First-principles data

* yttrium indium oxide Y3InO in Pm-3m: MS2 density of states within about 0.2 eV of the Fermi level 0.604 states/eV per atom
* Ba3LaO4 in C2/m, -4.5% biaxial strain in the (001) plane, other dimensions held: HISS density of states within about 0.2 eV of the Fermi level 0.195 states/eV per atom, energy relative to the unstrained cell 60.39 meV/atom, mean in-plane stress, positive in tension -12.31 GPa
* Au2Cd3 intermetallic in P-3m1: LDA density of states within about 0.2 eV of the Fermi level 0.324 states/eV per atom
* barium platinum antimonide BaPtSb2 in P2/m, using the BaPtAs2 cell parameters: MS2 density of states within about 0.2 eV of the Fermi level 0.178 states/eV per atom, mean Fermi velocity 6.847 10⁵ m/s
* Au2Br3Cl in Pm, under an applied pressure of 4 GPa: r²SCAN+rVV10 (remark: doubtful) density of states within about 0.2 eV of the Fermi level 0.537 states/eV per atom
* Cu2Sb-type manganese aluminum germanide in P4/nmm: HSE12 density of states within about 0.2 eV of the Fermi level 0.217 states/eV per atom, spin polarisation near the Fermi level 7.33 %, largest spin moment on one atom 4.022 μB; vs experiment: ordered moment 1.4 μB (powder, for Mn, neutron diffraction)
* Mn3Pb in P63/mmc: rev-vdW-DF2 density of states within about 0.2 eV of the Fermi level 1.047 states/eV per atom, spin polarisation near the Fermi level -43.74 %, largest spin moment on one atom 3.450 μB
* LaAuZnGa2 in I-4m2: LDA density of states within about 0.2 eV of the Fermi level 0.362 states/eV per atom
* ScIrCu6 intermetallic in Fm-3m: v2-sregTM density of states within about 0.2 eV of the Fermi level 0.472 states/eV per atom
* TlAu2Sb in Pm: r²SCAN+D3(BJ) density of states within about 0.2 eV of the Fermi level 0.350 states/eV per atom
* calcium scandium nickel arsenide CaScNi2As2 in P-3m1: HSE03+SOC density of states within about 0.2 eV of the Fermi level 0.309 states/eV per atom
* TiTaMoIr in F-43m: LDA density of states within about 0.2 eV of the Fermi level 0.333 states/eV per atom, mean Fermi velocity 4.522 10⁵ m/s
* Zr4CN2 in I-4m2: SOGGA density of states within about 0.2 eV of the Fermi level 0.601 states/eV per atom
* vanadium molybdenum sulfide VMoS4 in Pm: HISS+SOC density of states within about 0.2 eV of the Fermi level 0.219 states/eV per atom
* Ti4GaIn intermetallic in P-6m2: PBEsol density of states within about 0.2 eV of the Fermi level 1.196 states/eV per atom, shear modulus (Hill average) 60.11 GPa, Young's modulus (Hill average) 154.9 GPa, elastic constant C11 210.4 GPa, elastic constant C12 113.8 GPa, elastic constant C13 55.42 GPa
* VNb2N3 in Cm: PBEsol density of states within about 0.2 eV of the Fermi level 0.167 states/eV per atom, Drude plasma energy (mean over directions) 1.726 eV, resistivity times mean free path, ρλ (mean over directions) 47.62 10⁻¹⁶ Ω m²
* PdAuIn2 in P-3m1, +3% biaxial strain in the (0001) plane, other dimensions held: TPSS density of states within about 0.2 eV of the Fermi level 0.427 states/eV per atom, mean Fermi velocity 9.247 10⁵ m/s
* cadmium manganese phosphide CdMnP in P4/nmm: PBEsol+SOC density of states within about 0.2 eV of the Fermi level 0.611 states/eV per atom, largest spin moment on one atom 3.113 μB, largest orbital moment on one atom, in size 0.020 μB
* titanium nitride Ti4N in Pm-3m, using the Zr4N cell parameters: LAK density of states within about 0.2 eV of the Fermi level 0.986 states/eV per atom, spin polarisation near the Fermi level -29.41 %, largest spin moment on one atom 1.117 μB
* ZrNbSn intermetallic in I4/mmm: LDA density of states within about 0.2 eV of the Fermi level 0.550 states/eV per atom
* Ti3S2Se3Te in P3m1: rVV10 density of states within about 0.2 eV of the Fermi level 0.384 states/eV per atom, shear modulus (Hill average) 21.87 GPa, Young's modulus (Hill average) 54.98 GPa, elastic constant C11 102.7 GPa, elastic constant C12 27.26 GPa, elastic constant C13 15.49 GPa
* Pt2Au intermetallic in Immm: AM05 density of states within about 0.2 eV of the Fermi level 1.388 states/eV per atom, mean Fermi velocity 3.374 10⁵ m/s
* Y2ZrScP2 in Immm, +1.6% biaxial strain in the (001) plane: r2SCAN density of states within about 0.2 eV of the Fermi level 1.095 states/eV per atom, energy relative to the unstrained cell 5.501 meV/atom, mean in-plane stress, positive in tension 2.477 GPa
* Pd2Zn3 intermetallic in P-3m1: HSE06 density of states within about 0.2 eV of the Fermi level 0.287 states/eV per atom
* Ta2CoRu5 intermetallic in I4/mmm, under an applied pressure of 3 GPa: HSE06 density of states within about 0.2 eV of the Fermi level 0.838 states/eV per atom
* Ta3Rh5 intermetallic in Cmmm, +1.6% (001) biaxial strain: BEEF-vdW density of states within about 0.2 eV of the Fermi level 0.849 states/eV per atom, energy relative to the unstrained cell 5.553 meV/atom, mean in-plane stress, positive in tension 3.691 GPa
* B2 TiCo, shear strain of +2.25% between the [001] and [110] directions: LDA density of states within about 0.2 eV of the Fermi level 1.327 states/eV per atom, mean Fermi velocity 3.244 10⁵ m/s, largest spin moment on one atom 0.000 μB
* La4Sc4SeS in C2/m: r2SCAN density of states within about 0.2 eV of the Fermi level 1.741 states/eV per atom
* CdZr2N in R-3m: LAK density of states within about 0.2 eV of the Fermi level 0.411 states/eV per atom, mean Fermi velocity 4.654 10⁵ m/s
* Al5As2Sb3 in R-3m, -2% biaxial strain in the (11-20) plane: PBEsol density of states within about 0.2 eV of the Fermi level 0.411 states/eV per atom, mean in-plane stress, positive in tension -2.317 GPa
* TiPtCu2 in P4/mmm: OFR2 density of states within about 0.2 eV of the Fermi level 1.290 states/eV per atom, mean Fermi velocity 2.398 10⁵ m/s
* HgCuSTe in R3m: AM05 density of states within about 0.2 eV of the Fermi level 0.613 states/eV per atom